First-principles data

crystal	symmetry	case	experimental value	method	remark	result
rock-salt SrS	Fm-3m	+1.2% biaxial strain in the (001) plane	-	GGA-PBEsol	-	hole effective mass (harmonic mean over directions) 0.509 m_0; polycrystalline shear modulus in the Voigt-Reuss-Hill approximation 33.21 GPa; Young's modulus (Voigt–Reuss–Hill average) 81.18 GPa; strain-induced change in total energy 3.015 meV/atom; mean in-plane stress σ_∥ (positive = tensile) 1.504 GPa
zinc-blende AlAs	-	pressurized to 1 GPa	AlAs (zincblende, F-43m) at ambient pressure: thermal conductivity 91 W/(m K) (298 K)	GGA-PBEsol	-	average κ_L at 300 K 74.22 W/(m K); mean κ_lat of the monoisotopic crystal at T = 300 K 74.22 W/(m K)
wurtzite SiC	-	under biaxial strain of +1.6% in the (0001) plane, other dimensions fixed	-	Tersoff (force field)	-	strain-induced change in total energy 9.700 meV/atom; mean in-plane stress σ_∥ (positive = tensile) 9.062 GPa
AlBaGeH	P3m1	uniaxial strain ∥ [0001]: +0.8%	-	PBE0@PBE	doubtful: the step to a band edge, which was taken from another method's bands, may not hold here	computed energy band gap 1.69 eV
ZnTe	F-43m	at 1.5 GPa	ZnTe (cubic, F-43m) at ambient pressure: electron mass 0.122 m_e	GLLB-SC	-	CBM effective mass 0.11 m_0
CsCl-type CsBr	-	-	shear modulus 8.8 GPa, Young's modulus 23 GPa (cubic, polycrystal, 293 K), C11 30.63 GPa (CsCl type, single crystal, 298 K), C12 8.07 GPa (CsCl type, single crystal, 298 K, adiabatic), C44 7.5 GPa (CsCl structure, single crystal, 298 K, adiabatic, ultrasonic)	GGA-PBEsol	-	polycrystalline shear modulus in the Voigt-Reuss-Hill approximation 9.54 GPa; Young's modulus (Voigt–Reuss–Hill average) 23.86 GPa; C11 31.26 GPa; C12 8.21 GPa; C44 8.41 GPa
ordered Sc0.5In0.5N	R-3m	shear strain of +5.4% between the [0001] and [1-100] directions	-	GGA-PBEsol	-	longitudinal sound velocity v_l (polycrystalline) 7.184 km/s; polycrystalline transverse sound velocity 4.083 km/s; Debye temperature from elastic constants 593.5 K
alpha-quartz SiO2	P3121	-1% biaxial strain in the (0001) plane	unstrained SiO2 (quartz, P3121): band gap 9.0 eV (approximate)	mBJ	-	computed energy band gap 8.42 eV
ordered AlP0.5Sb0.5	P-4m2	-	-	PBE+D3	-	cell volume per atom 24.8 Å³ per atom
ordered NaInSe0.5S1.5	Cm	-	-	PET-OMAD-S (machine-learned potential)	-	polycrystalline shear modulus in the Voigt-Reuss-Hill approximation 27.66 GPa; Young's modulus (Voigt–Reuss–Hill average) 69.26 GPa; maximum phonon frequency at Γ (simulation cell) 268.0 1/cm; NaInS2–NaInSe2 mixing energy (R-3m endmembers as reference) 6.300 meV/atom; ν_VRH 0.252; longitudinal sound velocity v_l (polycrystalline) 4.381 km/s
PbSr3Se4	Pm-3m	-	-	PET-OMAD-S (machine-learned potential)	-	cell volume per atom 29.5 Å³ per atom
Ge5Si	P3m1	ε_biax = +1.5% in the (11-20) plane	-	GFN1-xTB (tight binding)	doubtful: the gap is so narrow that the bands may be crossed or inverted	computed smallest direct gap 0.050 eV
ordered Hf0.5Zr0.5C	P4/mmm	-	-	r²SCAN	-	mean density of states in a window of roughly ±0.2 eV centred on E_F 0.120 states/eV per atom; directionally averaged bare plasma frequency 3.281 eV; intraband plasma frequency ω_p (E ∥ ab) 3.256 eV; Drude plasma frequency for light polarized along c 3.330 eV; orientation-averaged ρλ product 31.84 10⁻¹⁶ Ω m²; ρλ figure of merit for basal-plane transport 32.88 10⁻¹⁶ Ω m²
Ga2InP3	I-4m2	in the InAl2P3 lattice	-	GGA-PBEsol	-	CBM effective mass 0.09 m_0
CrSi2	P6422	-	smallest direct gap 0.67 eV (optical absorption)	GGA-PBE	-	computed smallest direct gap 0.547 eV
CuAu-ordered GaAlN2	P-4m2	-	-	GW (G₀W₀@PBE)	-	computed smallest direct gap 4.317 eV
AgAlS2	P3m1	+1.5% uniaxial strain along [0001]	-	PBEsol on HSE06 bands+SOC	-	direction-averaged μ_e at 300 K 67.38 cm2/V·s; electron mobility along the stress direction at 300 K 69.77 cm2/V·s; average μ_e perpendicular to the stress direction at T = 300 K 66.19 cm2/V·s
GaIn2N3	P-3m1	ε_biax = +3% in the (0001) plane	-	MACE-MPA-0 (machine-learned potential)	without LO-TO splitting	maximum zone-center phonon frequency (no LO-TO splitting) 485 1/cm
NiAs-type CuSn	P63/mmc	uniaxial strain ∥ [0001]: -2%	-	SevenNet-0 (machine-learned potential)	-	strain-induced change in total energy 2.029 meV/atom; axial stress under uniaxial loading (tensile positive) -1.731 GPa
half-Heusler RuTaSb	-	-	-	PET-OMAD-S (machine-learned potential)	-	polycrystalline shear modulus in the Voigt-Reuss-Hill approximation 58.10 GPa; Young's modulus (Voigt–Reuss–Hill average) 158.3 GPa; C11 267.2 GPa; C12 154.2 GPa; C44 59.20 GPa; ν_VRH 0.362
perovskite-type Rh3LuB	-	-	volume 14.16 Å³/atom (diffraction)	PET-OMAD-S (machine-learned potential)	-	cell volume per atom 14.0 Å³ per atom
cubic Li2S	-	-	-	GGA-PBEsol	-	longitudinal sound velocity v_l (polycrystalline) 7.202 km/s; polycrystalline transverse sound velocity 4.467 km/s; Debye temperature from elastic constants 593.7 K
antifluorite Mg2Si	-	uniaxial strain ∥ [001]: -1.5%	unstrained Mg2Si (Fm-3m): hole mobility 65 cm²/(V s) (300 K, Hall mobility)	PBEsol on HSE06 bands+SOC	doubtful	Tr(μ_h)/3 at T = 300 K 186.1 cm2/V·s; μ_h along the stress axis at 300 K 199.3 cm2/V·s; mean hole mobility transverse to the applied stress at 300 K 179.5 cm2/V·s
alpha-AlH3	-	pressurized to 5 GPa	-	LDA (VWN)	-	hole effective mass (harmonic mean over directions) 0.898 m_0